formula & space group & case & theory & remark & result & lab value \\
\hline
rhombohedral ZnHgCd$_2$Te$_4$ & #160 & - & PBEsol & doubtful & mean lattice thermal conductivity at 300 K 2.172 W/(m K); lattice thermal conductivity along the c axis at 300 K 1.545 W/(m K); mean lattice thermal conductivity at 300 K with a single isotope of each element 2.198 W/(m K) & - \\
InAl3P4 & Amm2 & at 1.5 GPa & PET-MAD-S 1.6+D3(BJ) (machine-learned potential) & - & mean lattice thermal conductivity at 300 K 36.23 W/(m K); mean lattice thermal conductivity at 300 K with a single isotope of each element 36.31 W/(m K) & - \\
chalcopyrite lithium gallium selenide & - & - & r2SCAN & doubtful: two programs disagree under PBEsol & mean lattice thermal conductivity at 300 K 10.33 W/(m K); lattice thermal conductivity across the c axis at 300 K 8.921 W/(m K); lattice thermal conductivity along the c axis at 300 K 13.14 W/(m K); mean lattice thermal conductivity at 300 K with a single isotope of each element 10.73 W/(m K) & - \\
wurtzite ZnSe & P63mc & - & PET-MAD-S 1.6 (machine-learned potential) & - & mean lattice thermal conductivity at 300 K 19.33 W/(m K); lattice thermal conductivity across the c axis at 300 K 18.97 W/(m K); lattice thermal conductivity along the c axis at 300 K 20.05 W/(m K); mean lattice thermal conductivity at 300 K with a single isotope of each element 20.51 W/(m K) & ZnSe (F-43m): thermal conductivity = 18 W/(m K) (polycrystal, CVD); ZnSe (sphalerite, F-43m): thermal conductivity = 19 W/(m K) \\
monoclinic zinc tungstate & - & - & r2SCAN & doubtful: two programs disagree under PBEsol & mean lattice thermal conductivity at 300 K 4.478 W/(m K); mean lattice thermal conductivity at 300 K with a single isotope of each element 4.503 W/(m K) & thermal conductivity = 4.76 W/(m K) (along a, 300 K, steady-state longitudinal heat flow) \\
tetragonal GaInAs$_2$ & #122 & - & PET-OMat-S (machine-learned potential) & - & mean lattice thermal conductivity at 300 K 13.72 W/(m K); lattice thermal conductivity across the c axis at 300 K 14.28 W/(m K); lattice thermal conductivity along the c axis at 300 K 12.61 W/(m K); mean lattice thermal conductivity at 300 K with a single isotope of each element 13.78 W/(m K) & In0.5Ga0.5As (alloy, F-43m): thermal conductivity = 0.05 W/(cm K), or 5 W/(m K) (polycrystal, lattice part, minimum of the alloy series) \\
trigonal Al$_3$PSb$_2$ & #156 & uniaxially strained by -0.8% along [0001] & PET-OMAD-S (machine-learned potential) & - & mean lattice thermal conductivity at 300 K 18.11 W/(m K); lattice thermal conductivity across the c axis at 300 K 20.15 W/(m K); lattice thermal conductivity along the c axis at 300 K 14.01 W/(m K); mean lattice thermal conductivity at 300 K with a single isotope of each element 18.33 W/(m K) & - \\
orthorhombic tantalum pentoxide (Ta$_2$O$_5$) & #59 & uniaxially strained by +1% along [001] & r2SCAN & - & mean lattice thermal conductivity at 300 K 13.08 W/(m K); mean lattice thermal conductivity at 300 K with a single isotope of each element 13.08 W/(m K) & Ta2O5 (phase not stated): thermal conductivity = 0.2 W/(m K) (thin film coating, photothermal displacement) \\
half-Heusler PtTiGe & - & 12 GPa & PET-OMat-S (machine-learned potential) & - & mean lattice thermal conductivity at 300 K 31.64 W/(m K); mean lattice thermal conductivity at 300 K with a single isotope of each element 32.55 W/(m K) & - \\
cubic InIrTaLi & #216 & - & r2SCAN & - & mean lattice thermal conductivity at 300 K 13.56 W/(m K); mean lattice thermal conductivity at 300 K with a single isotope of each element 13.64 W/(m K) & - \\
cubic B$_4$AsP$_3$ & #215 & - & r2SCAN & - & mean lattice thermal conductivity at 300 K 344.0 W/(m K); mean lattice thermal conductivity at 300 K with a single isotope of each element 364.4 W/(m K) & - \\
CdZnSSe & Pmm2 & - & PET-MAD-S 1.6 (machine-learned potential) & - & mean lattice thermal conductivity at 300 K 9.170 W/(m K); mean lattice thermal conductivity at 300 K with a single isotope of each element 9.432 W/(m K) & - \\
rhombohedral calcium cyanamide (CaCN$_2$) & #166 & - & r2SCAN & - & mean lattice thermal conductivity at 300 K 18.27 W/(m K); lattice thermal conductivity across the c axis at 300 K 18.21 W/(m K); lattice thermal conductivity along the c axis at 300 K 18.40 W/(m K); mean lattice thermal conductivity at 300 K with a single isotope of each element 18.56 W/(m K) & - \\
zinc blende beryllium sulfide & - & - & PET-MAD-S 1.6 (machine-learned potential) & - & mean lattice thermal conductivity at 300 K 163.0 W/(m K); mean lattice thermal conductivity at 300 K with a single isotope of each element 177.0 W/(m K) & - \\
zinc blende cadmium oxide & - & - & PET-OMat-S (machine-learned potential) & - & mean lattice thermal conductivity at 300 K 20.94 W/(m K); mean lattice thermal conductivity at 300 K with a single isotope of each element 21.96 W/(m K) & - \\
tetragonal zirconium germanate (ZrGeO$_4$) & #141 & -1% biaxial strain parallel to (001) & PET-MAD-S 1.6 (machine-learned potential) & - & mean lattice thermal conductivity at 300 K 16.06 W/(m K); lattice thermal conductivity across the c axis at 300 K 14.76 W/(m K); lattice thermal conductivity along the c axis at 300 K 18.68 W/(m K); mean lattice thermal conductivity at 300 K with a single isotope of each element 16.37 W/(m K) & - \\